Simulation summary

* KMo3Se3 (P63/m), Cl substituting for Se, 1 in 12: r²SCAN cell length a 9.171 Å, c-axis length 4.487 Å, average bond length at the dopant site (4 nearest neighbors) 2.668 Å, volumetric strain based on volume per atom -0.196 %
* Be4Zn6SeS3Te6 (Pm): PBE volume 23.4 Å^3/atom
* Hf2ZrTiN4 (Pmmm, No. 47), chlorine incorporated on the nitrogen sublattice (next to 4 Hf and 2 Ti), 1 of 16 replaced: PW91 (remark: doubtful: it includes the strain energy of another functional's geometry) substitution energy 4.74 eV
* rhombohedral Al4C3: PBE+D3 theoretical largest gap near EF 1.272 eV, theoretical energy separation between the highest filled and lowest empty states 1.272 eV; vs experiment: band gap = 3.0 eV (approximate value)
* Ga4Se3S (P3m1, No. 156), neutral selenium on the sulfur site (site 1 of 2), pure-element reservoirs, 48-atom supercell: SevenNet-0+D3(BJ) (machine-learned potential) defect formation energy 0.22 eV
* wurtzite ZnO (P63mc), (10-10) surface, 14.2 Å film: PBE+D3 theoretical Eg (direct) 0.857 eV; vs experiment: bulk ZnO (P63mc): band gap = 3.35 eV (300 K)
* CaMgRb2F6 (Fm-3m, No. 225): PBE+D3 theoretical VBM–CBM gap 6.76 eV
* Ga2AlAsSb2 (P3m1), (11-20) surface, 6.4 Å film: PBEsol E_vac − E_VBM 4.87 eV
* VOCl (Pmmn, No. 59): LDA+U magnetization M 0.67 μB/atom
* hexagonal CdTe, (11-20) facet, 11.7 Å thick film: PBE0@PBE theoretical Eg (direct) 2.719 eV; vs experiment: CdTe (P63mc): band gap = 1.47 eV (film, UV-Vis absorption)
* TiS (P-6m2, No. 187), (11-20) facet, 9.8 Å thick film: PBE mean nearest-neighbor separation 2.440 Å, z_max − z_min of the slab's atomic positions 8.552 Å, shortest interatomic distance 2.400 Å
* WCrB8 (C2/m), C substituting for B (site 2 of 4), 6.25% C: PBE mean density of states in a window of roughly ±0.4 eV centred on EF 0.146 states/eV per atom
* Sc3Al2N5 (I4/mmm, No. 139): PBE volume 10.5 Å^3/atom
* B20 RuGe (P213), (001) surface, 4.8 Å film: WC work function Φ 4.78 eV
* rock-salt ScBi, (001) facet, 5.9 Å thick film: PBEsol work function Φ 4.22 eV
* SnSSe (Cm), sheet, 2 layers: PBE+D3(BJ) (remark: doubtful) E_vac − E_VBM 6.03 eV
* Ru4CoNiAl6 (Cmmm, No. 65), (010) facet, 18.5 Å thick film: r²SCAN (remark: doubtful) work function Φ 4.82 eV
* Mn2CoO3 (Immm, No. 71), (001) facet, 4.5 Å thick film: PBE work function Φ 3.43 eV
* AlCl3 (C2/m, No. 12), 2D sheet, number of layers: 3: PBE0@PBE theoretical VBM–CBM gap 7.55 eV
* c-BAs: LAK (remark: doubtful: it includes the strain energy of another functional's geometry) formation energy per atom -0.09 eV/atom
* In (Im-3m), (111) surface, 5.5 Å film: PBEsol work function Φ 4.17 eV; vs experiment: In (I4/mmm): work function = 4.02 eV
* YScN2, (110)-oriented film, ≈10-Å-thick layer, film plane {100} in the underlying cubic frame: PBEsol E_vac − E_VBM 3.22 eV
* H4NF (P63mc): r²SCAN cell length a 4.431 Å, c-axis length 7.156 Å, ρ_calc 1.011 g cm⁻³, mean nearest-neighbor separation 1.144 Å, shortest interatomic distance 1.041 Å; vs experiment: a = 4.441, c = 7.173 Å (wurtzite (B4)), density = 1.009 g/cm³ (solid, 298 K, hexagonal)
* PdPtSn8 (C222), (100) surface, 12.9 Å film: PBEsol surface energy γ 0.91 J m-2
* post-perovskite NaMgF3, gallium incorporated on the magnesium sublattice, with 16.7% gallium: WC net μ_spin per cell 0.928 μB, max. atomic spin moment ms 0.415 μB
* Ru, (0001) facet, 6.4 Å thick film: PET-MAD-S 1.6 (machine-learned potential) surface energy γ 2.83 J m-2
* Sr2TiTaO6 (P4/mmm), neutral H interstitial, 30-atom cell, from the pure elements: SevenNet-l3i5 (machine-learned potential) defect formation energy 2.44 eV
* CoNiGeSi (Pmn21, No. 31): PBE mean density of states in a window of roughly ±0.2 eV centred on EF 0.367 states/eV per atom
* PtCu5 (P-3m1), (10-10) surface, 9.0 Å film: LDA (remark: doubtful: it includes the strain energy of another functional's geometry) surface energy γ 1.98 J m-2
* GeSiO4 (I41md): PBE0@PBE theoretical VBM–CBM gap 5.76 eV
* TaNbW2Se8 (Pmm2, No. 25): PBE+D3(BJ) mean density of states in a window of roughly ±0.4 eV centred on EF 0.380 states/eV per atom
* Ti2CN (R-3m, No. 166), (11-20) facet, 7.5 Å thick film: LDA mean nearest-neighbor separation 2.029 Å, z_max − z_min of the slab's atomic positions 6.012 Å, shortest interatomic distance 1.971 Å